## CoNiSi4 (P4/mmm)
GFN1-xTB (tight binding) results
atomic volume: 14 Å3/atom

## BaMnPbBi (Imm2), +1.2% uniaxial strain along [001]
DFT-PBE results
electronic DOS in a window of about ±0.2 eV centered on the Fermi energy: 0.623 states/eV per atom
spin polarization around the Fermi energy: -0.94 %
maximum local spin moment: 3.832 μB
E_strain: 0.189 meV per atom
uniaxial normal stress (compression negative): 0.212 GPa

## HfWN (Cm)
DFT-PBE results
atomic volume: 14 Å3/atom

## BaZrO2Se (P4/mmm)
MACE-MPA-0 (machine-learned potential) results
atomic volume: 20 Å3/atom

## Ba2SrWO6 (R-3), +1% [0001] uniaxial strain, lateral dimensions fixed
DFT-HSE06 results
theoretical minimum direct energy gap: 4.435 eV

## AgZn (R-3m)
MACE-MPA-0 (machine-learned potential) results
atomic volume: 16 Å3/atom
measured: AgZn (Pm-3m): volume = 15.72 Å³/atom (diffraction)

## wolframite-type scandium orthotantalate
DFT-PBE results
atomic volume: 12 Å3/atom

## NiCu4 (C2/m), (001)-plane biaxial strain: -3%
WC results
electronic DOS in a window of about ±0.2 eV centered on the Fermi energy: 0.433 states/eV per atom
E_strain: 15.83 meV per atom
⟨σ_∥⟩ (tension positive): -8.055 GPa

## CsTeSeO6 (Imma)
SevenNet-l3i5 (machine-learned potential) results
minimum optical phonon frequency ω_min at the Γ point (imaginary modes negative): -61.85 cm-1

## K2HgO2 (I4/mmm)
DFT-PBE results
atomic volume: 23 Å3/atom
measured: volume = 21.42 Å³/atom (diffraction)

## WTi3C4 (R-3m), (0001)-plane biaxial strain: +1%
DFT-PBEsol results
a-axis length: 3.070 Å
c-axis length: 29.74 Å
crystal density: 7.707 g/cm³
average nearest-neighbor distance: 2.158 Å
minimum first-shell distance around C: 2.152 Å
longest C–X distance (X = first-shell neighbor): 2.172 Å

## Mn3Si (Fm-3m)
revPBE results
remark: doubtful
electronic DOS in a window of about ±0.2 eV centered on the Fermi energy: 0.830 states/eV per atom
mean magnitude of the group velocity on the Fermi surface: 1.906 10⁵ m/s
spin polarization around the Fermi energy: 80.38 %
maximum local spin moment: 2.276 μB
measured: ordered moment = 0.19 μB (single crystal, for Mn, single-crystal neutron diffraction)

## MnFePtNi5 (Immm)
DFT-PBEsol results
electronic DOS in a window of about ±0.4 eV centered on the Fermi energy: 0.851 states/eV per atom
spin polarization around the Fermi energy: -18.18 %
maximum local spin moment: 3.285 μB

## ordered Sn0.5Ge0.5O2 (P321), 0.5 GPa
DFT-r2SCAN results
a-axis length: 5.329 Å
c-axis length: 9.856 Å
crystal density: 3.499 g/cm³
average nearest-neighbor distance: 1.814 Å
minimum first-shell distance around O: 1.719 Å
longest O–X distance (X = first-shell neighbor): 1.941 Å

## Ni2CoPd (P-6m2)
rSCAN results
electronic DOS in a window of about ±0.2 eV centered on the Fermi energy: 1.080 states/eV per atom
mean magnitude of the group velocity on the Fermi surface: 3.180 10⁵ m/s
spin polarization around the Fermi energy: -70.01 %
maximum local spin moment: 2.038 μB

## In2AlN3 (P3m1)
DFT-HSE06 results
theoretical energy band gap: 1.0 eV